DFT results

[PBEsol+DMFT] SrRuO₄F (C2/m, No. 12): calculated band gap = 0.00 eV
[DD-RSH-CAM] ZnAl2Se4 (P-42m): calculated band gap = 3.54 eV [experiment: ZnAl2Se4 (I-4): band gap 3.52 eV (13 K, optical energy gap)]
[r²SCAN] monoclinic Ga₂S₃, external pressure of 8 GPa: calculated band gap = 2.52 eV [experiment: Ga2S3 (monoclinic, Cc) at ambient pressure: band gap 3.05 eV (single crystal, 300 K, thermoreflectance)]
[HSE06] Ba₂CN₂Br₂ (C2/m, No. 12), -1% (001) biaxial strain: calculated band gap = 5.03 eV
[DD-r2SCANH] ZnInGaTe₄ (I4̄, No. 82): calculated band gap = 1.99 eV
[rSCAN] TaVB₄ (P6/mmm, No. 191), superlattice, 2/2 stacking: calculated band gap = 0.00 eV
[r2SCAN+D3(BJ)-ATM] YTiBr₂Cl₄ (P1, No. 1): calculated band gap = 0.75 eV
[LDA] In₄Sn (C2/m, No. 12): calculated band gap = 0.00 eV
[LDA] Mg4Cd2Te5Se (P1): calculated band gap = 1.76 eV
[HSE06] Cs₂HfBr₂I₄ (C2/m, No. 12): calculated band gap = 3.22 eV
[HSE06] K₂Li₂SSe (P4mm, No. 99): calculated band gap = 3.82 eV
[PBEsol] RbSiH2 (C2), +2% biaxial strain in the (100) plane, other dimensions held: calculated band gap = 2.10 eV
[HISS+SOC] W4SiC2P (P-6m2), on the lattice of Nb4SiC2P: calculated band gap = 0.00 eV
[HSE06] Rb₂PdSe₂ (Immm, No. 71): calculated band gap = 1.81 eV
[mTASK] Ca₂FeCo₃Si₂P₂ (C2, No. 5), -2.4% (001) biaxial strain: calculated band gap = 0.00 eV
[HISS] MgAg₂SiSe₄ (I4̄, No. 82): calculated band gap = 2.66 eV
[HSE06] Ti₃WC₃N (R3m, No. 160): calculated band gap = 0.00 eV
[PBEsol] enargite-type Cu₃PS₄: calculated band gap = 1.04 eV
[HSE06] Te (Pm3̄m, No. 221), external pressure of 4.5 GPa: calculated band gap = 0.00 eV [experiment: Te (trigonal) at ambient pressure: band gap 0.33 eV (thermal gap)]
[PBEsol+D3(BJ)] Ba₂MgAl₂O₆ (R3̄m, No. 166): calculated band gap = 2.62 eV
[HISS] cubic perovskite SrFeO₃ (Pm3̄m, No. 221): calculated band gap = 0.00 eV [experiment: SrFeO3 (Pm-3m): band gap 0.0 eV (film, ellipsometry)]
[r²SCAN] ZnGeN₂ (R3̄m, No. 166), +2% (101̄0) biaxial strain: calculated band gap = 0.95 eV [experiment: unstrained ZnGeN2 (Pna21): band gap 3.2 eV]
[TM] Fe₅Sn (Cmmm, No. 65), constrained to the Fe₅Ge lattice: calculated band gap = 0.00 eV
[HSE06] CaNiGeH (P4/nmm, No. 129): calculated band gap = 0.00 eV
[PBEsol0] Mg₂Pb₂PAs₃ (C2, No. 5): calculated band gap = 1.04 eV
[PBEsol] MgZnO₂ (R3m, No. 160), external pressure of 10 GPa: calculated band gap = 1.76 eV [experiment: Mg0.5Zn0.5O (alloy): band gap 4.5 eV (film)]
[HISS] AgAu₅Cd₂ (I4/mmm, No. 139): calculated band gap = 0.00 eV
[r²SCAN] Y₂AlInO₆ (P2₁/c, No. 14), constrained to the Sc₂AlInO₆ lattice: calculated band gap = 5.75 eV
[HSE06] GaPOSeS₂ (P1, No. 1): calculated band gap = 3.65 eV
[WC] MgScRh (I4mm, No. 107): calculated band gap = 0.00 eV
[B3PW91] HgGa₄Sb₄Te (R3m, No. 160), -1% axial strain in the [112̄0] direction (remark: doubtful: differences from other cells or methods may come from unequal k-meshes, smearings or other settings): calculated band gap = 0.74 eV
[PBEsol] LaZnAs (P6₃/mmc, No. 194): calculated band gap = 0.00 eV